Calculations on TiSi2C3 in P3m1 (P = 5 GPa) with PET-OMAD-S (machine-learned potential) yield a volume of 11 Å³/atom.
Calculations on Co3PtN in Pm-3m (+1% biaxial strain in the (001) plane) with DFT (PBEsol) yield a volume of 11 Å³/atom.
Calculations on YV2Ge2 in I4/mmm with DFT-LDA yield a volume of 17 Å³/atom.
Calculations on NaLi2N9 in C2/m with vdW-DF2 yield a volume of 12 Å³/atom.
With HISS, we obtain for PbCd3Zn2Se6 in Cm a volume of 27 Å³/atom.
Calculations on Pb4Se2STe in Cmmm with DFT (PBEsol) yield a volume of 29 Å³/atom.
Calculations on Sn3Pb3S2Se4 in C2 (-0.5% isotropic strain within the (010) plane) with PET-OMat-S (machine-learned potential) yield a volume of 28 Å³/atom.
With vdW-DF3-opt2, we obtain for ordered Zr0.5Ti0.5AgSi2 in P4mm a volume of 16 Å³/atom.
With AM05, we obtain for Ru2PtCuAl2 in C2 a volume of 13 Å³/atom.
Calculations on K2AuH5 in I4mm with HSE06 hybrid DFT yield a volume of 18 Å³/atom.
Calculations on ordered In0.25Ga0.75As0.5Sb0.5 in Amm2 (P = 2 GPa) with PBEsol+D3 yield a volume of 26 Å³/atom.
Calculations on ordered ScAl0.5In1.5Se3 in Cm with MACE-MPA-0 (machine-learned potential) yield a volume of 25 Å³/atom.
Calculations on ZrAlC in P4/nmm with DFT (PBEsol) yield a volume of 14 Å³/atom.
With DFT-LDA, we obtain for ordered ZnS0.5Se0.25Te0.25 in I-4 a volume of 21 Å³/atom.
Calculations on ordered NaTa0.5Nb0.5O3 in Imm2 with r2SCAN meta-GGA yield a volume of 12 Å³/atom.
With AM05, we obtain for Al2Se5 in I4/m a volume of 24 Å³/atom.
In experiments on Ni2B (I4/mcm) at ambient pressure, the volume is 8.82 Å³/atom (diffraction). Calculations on Ni2B in I4/mcm (P = 8 GPa) with HSE12s yield a volume of 8 Å³/atom.
Calculations on Ca2IrNi in R3m with vdW-DF2 yield a volume of 28 Å³/atom.
Calculations on La2MnFeO6 in R-3 with r2SCAN meta-GGA yield a volume of 12 Å³/atom.
Calculations on CuIn4AlSe8 in P-42m with HSE06 hybrid DFT yield a volume of 28 Å³/atom.
With SG4, we obtain for As2GeO5 in Cmc21 a volume of 14 Å³/atom.
With r2SCAN meta-GGA, we obtain for LuYO4 in Cm a volume of 13 Å³/atom.
With PET-MAD-S 1.6+D3(BJ) (machine-learned potential), we obtain for InBN2 in P-4m2 (P = 1.5 GPa) a volume of 10 Å³/atom.
With r2SCAN meta-GGA, we obtain for AlInGaBAs4 in Pm a volume of 22 Å³/atom.